DFT-PBEsol predicts that LuGaNb2O8 (Cm) has a static dielectric constant of 20.3.

DFT-PBEsol predicts that V2HfWS8 (Pmm2) has a density of states within about 0.4 eV of the Fermi level of 0.469 states/eV per atom, a spin polarisation near the Fermi level of 17.93 % and a largest spin moment on one atom of 1.094 μB.

DFT (LDA) predicts that ordered Ba0.5Ca0.5WO4 (I-4) has a formation energy of -2.96 eV per atom.

DFT-PBEsol predicts that Ca8Zn3Ag (P422) has a formation energy of -0.16 eV per atom.

DFT (r2SCAN) predicts that ordered CdS0.6Te0.4 (I-4m2) has a mean electron effective mass of 0.11 electron masses.

hybrid DFT (HSE06) gives CuPSe (Pnma) a density of states within about 0.4 eV of the Fermi level of 0.093 states/eV per atom.

DFT (r2SCAN) predicts that Rb2LiIrBr6 (P-3m1) has a formation energy of -1.45 eV per atom.

sX-LDA predicts that beta-Mg2Si ((111) biaxial strain, ε = -2%) (remark: doubtful: the gap is so narrow that the bands may be crossed or inverted) has a computed band gap of 0.13 eV. As measured, unstrained Mg2Si (Fm-3m) has a band gap of 0.78 eV (0 K).

DFT-PBEsol gives ordered Ga0.75Al0.25P0.25As0.75 (R3m) ((11-20) biaxial strain, ε = +2.4%) an energy relative to the unstrained cell of 12.14 meV/atom and a mean in-plane stress, positive in tension of 3.571 GPa.

DFT (r2SCAN) gives Co2MoSi3 (P-4m2) a density of states within about 0.2 eV of the Fermi level of 0.034 states/eV per atom.

hybrid DFT (HSE06) predicts that Mo3Cu2 (I4/mmm) has a lowest optical phonon at the zone centre (negative if imaginary) of 129.1 cm⁻¹.

hybrid DFT (HSE06) predicts that K2AgSb (Cmcm) (-2.25% uniaxial strain along [100]) has a volume of 34.4 Å³ per atom. In experiments on unstrained K2AgSb (C2221), the volume is 33.97 Å³/atom (diffraction).

DFT (r2SCAN) predicts that Lu5TlWO12 (P1) has a density of 9.815 g/cm³, a mean distance to the nearest neighbour of 2.055 Å, a lattice constant a of 6.266 Å, a lattice constant b of 6.389 Å, a lattice constant c of 6.398 Å and a mean distance from the Tl site to its 7 nearest neighbours of 2.423 Å.

SCAN predicts that AlB2-type TaB2 (P6/mmm) (+2.4% biaxial strain in the (10-10) plane, other dimensions held) has a density of states within about 0.2 eV of the Fermi level of 0.353 states/eV per atom, a mean Fermi velocity of 8.575 10⁵ m/s, an energy relative to the unstrained cell of 22.82 meV/atom and a mean in-plane stress, positive in tension of 16.28 GPa.

LDA (VWN) predicts that Ni2Pt2Al (C2/m) has a density of states within about 0.2 eV of the Fermi level of 1.116 states/eV per atom.

DFT-PBEsol gives B3N2P (Imm2) a mean electron effective mass of 0.29 electron masses.